## InScAl2N4 (P3m1, trigonal), biaxial ε∥ = +2%, (10-10) plane
HSE06 hybrid DFT results
theoretical E_gap: 2.44 eV

## TiIrO4 (I-4m2, tetragonal), uniaxially strained by +2% along [110]
GGA-PBE results
volume per atom: 12.3 Å³ per atom

## zirconium(IV) chloride (ZrCl4) (P2/c, monoclinic), uniaxially strained by -2% along [100]
PBE+D3(BJ) results
longest center-to-vertex distance in the Cl coordination polyhedron: 2.681 angstrom
⟨ε⊥⟩: 0.680 %

## Pt3NiAl4 (R3, rhombohedral)
EAM (force field) results
volume per atom: 14.8 Å³ per atom

## LiFeBiNbO6 (Pm, monoclinic)
GGA-PBEsol results
formation energy per atom: -1.91 eV per atom

## FeMo2 (P-3m1), P-3m1 order with 67% unlike pairs
DFT-LDA results
remark: doubtful: it includes the strain energy of another functional's geometry
energy measured from that of the P-3m1 ordering with an unlike-pair fraction of 50%: 3.224 meV/atom

## A-type yttrium(III) oxide
DFT-LDA results
cell parameter a: 3.613 angstrom
lattice parameter c: 5.707 angstrom
volumetric mass density: 5.812 g/cm³
average distance from each atom to its closest neighbor: 2.241 angstrom
experiment: Y2O3 (Ia-3): density = 5.01 g/cm³ (theoretical density)

## TiTaN2 (P-6m2, hexagonal), pressure: 4 GPa
r2SCAN meta-GGA results
D(E) averaged from about 0.2 eV below to about 0.2 eV above EF: 0.430 states/eV per atom
average Fermi velocity: 3.858 10⁵ m/s

## As2O2Te (R3m, rhombohedral)
rev-vdW-DF2 results
theoretical E_gap: 0.29 eV

## Na2BiSbO6 (R3, rhombohedral), biaxial ε∥ = -0.5%, (0001) plane
r2SCAN meta-GGA results
cell parameter a: 5.430 angstrom
lattice parameter c: 15.87 angstrom
volumetric mass density: 5.810 g/cm³
average distance from each atom to its closest neighbor: 2.074 angstrom
shortest Bi nearest-neighbour distance: 2.095 angstrom
longest center-to-vertex distance in the Bi coordination polyhedron: 2.140 angstrom

## EuSrO2 (P2/m, monoclinic)
r2SCAN meta-GGA results
D(E) averaged from about 0.4 eV below to about 0.4 eV above EF: 0.432 states/eV per atom
DOS spin polarization near EF: 81.14 %
maximum local spin moment: 6.657 μ_B

## Sr2TiFeO6 (P4/mmm, tetragonal)
GGA-PBE results
theoretical E_gap: 0.00 eV

## GePb2C2Sn (P3m1, trigonal)
rev-vdW-DF2 results
D(E) averaged from about 0.2 eV below to about 0.2 eV above EF: 0.225 states/eV per atom

## SiGe (P63/mmc)
MS2 results
D(E) averaged from about 0.2 eV below to about 0.2 eV above EF: 0.358 states/eV per atom
average Fermi velocity: 11.27 10⁵ m/s

## rock salt titanium mononitride (Fm-3m, cubic)
PW91 results
D(E) averaged from about 0.2 eV below to about 0.2 eV above EF: 0.431 states/eV per atom
average Fermi velocity: 6.904 10⁵ m/s

## HfSiO4 (P321)
GGA-PBEsol results
formation energy per atom: -2.92 eV per atom
experiment: HfSiO4 (hafnon (zircon structure), I41/amd): formation enthalpy = -2050.6 kJ/mol (298 K, drop solution calorimetry)

## ordered RuSn0.25Si0.75 (R3, rhombohedral)
r2SCAN meta-GGA results
remark: doubtful: the gap is so narrow that the bands may be crossed or inverted
theoretical E_gap: 0.09 eV

## BiSbSeTe2, sheet, +0.5% biaxial strain in its plane
GGA-PBE results
remark: doubtful
ionisation energy: 5.11 eV

## AuHg3 (Pm-3m, cubic)
revPBE+D3(BJ) results
volume per atom: 20.8 Å³ per atom

## Hf2ZrTaO8 (Pmm2, orthorhombic), biaxial ε∥ = +0.5%, (001) plane
revTPSS results
theoretical E_gap: 0.00 eV

## Ba2OCl2 (Cmmm, orthorhombic)
HSE06@PBE results
theoretical E_gap: 4.57 eV

## NbPI (P-6m2)
r²SCAN+rVV10 results
D(E) averaged from about 0.2 eV below to about 0.2 eV above EF: 0.487 states/eV per atom

## ordered PdSe0.5Te0.5 (P-6m2, hexagonal)
GGA-PBE results
D(E) averaged from about 0.2 eV below to about 0.2 eV above EF: 0.550 states/eV per atom

## zinc blende indium(III) phosphide, biaxial ε∥ = -0.5%, (001) plane
GGA-PBE results
volume per atom: 26.3 Å³ per atom
experiment: unstrained InP (F-43m): volume = 25.03 Å³/atom (diffraction)

## ordered Mg0.5Zn0.5O (R-3m, rhombohedral), uniaxially strained by +2% along [1-100]
GGA-PBEsol results
min. optical phonon freq. at Γ (imag. as negative): 145.1 1/cm

## CABB (Cs2AgBiBr6) (Fm-3m, cubic), uniaxially strained by -0.75% along [111]
GGA-PBEsol results
mean clamped-ion dielectric constant: 5.485
zero-frequency electronic refractive index (directional average): 2.342
linear birefringence (e-ray index minus o-ray index): -0.002

## Mg2CdZn3O6 (P3m1), -1% biaxial strain in the (11-20) plane
GGA-PBE results
strain perpendicular to the (11-20) plane: 0.844 %

## chalcopyrite copper gallium disulfide (I-42d, tetragonal)
GGA-PBE results
mh* (harmonic average over directions): 0.332 m0
experiment: hole mass = 0.69 m_e (chalcopyrite)

## rock salt scandium bismuthide (Fm-3m, cubic)
PW91 results
D(E) averaged from about 0.2 eV below to about 0.2 eV above EF: 0.197 states/eV per atom
average Fermi velocity: 6.001 10⁵ m/s

## SrCu2O3 (Cmmm, orthorhombic)
r2SCAN meta-GGA results
min. optical phonon freq. at Γ (imag. as negative): 121.2 1/cm

## alpha-quartz SiO2 (P3121)
GGA-PBE results
min. optical phonon freq. at Γ (imag. as negative): 114.3 1/cm

## Pb2SnTiO6 (P4/mmm, tetragonal)
LDA+U results
theoretical E_gap: 1.80 eV